Measurements on TeZn (zinc blende, F-43m) find a highest zone-centre phonon of 177 cm⁻¹ (single crystal, 300 K, off-resonance Raman). According to r²SCAN, TeZn (#156) (remark: without LO-TO splitting) has a highest phonon wavenumber at q = 0 (without LO–TO splitting) of 203 cm⁻¹. In the lab, CuS2Sb (Pnma) shows an optical gap of 1.4 eV (taken as an indirect edge, at an unstated temperature, by diffuse reflectance, on a powder). According to HSE06, chalcostibite CuS$_2$Sb (biaxially strained by +2.4% in the (100) plane, cell otherwise fixed) has a theoretical E$_g$ of 1.3 eV. According to r²SCAN, Hf$_4$O (#221) (remark: doubtful) has an average volume per atom of 18 Å³ per atom. At the PET-OMat-S (machine-learned potential) level, Pd$_7$Ti (#225) shows a frequency of the lowest Γ-point optical mode (negative values denote imaginary frequencies) of 18.92 cm⁻¹.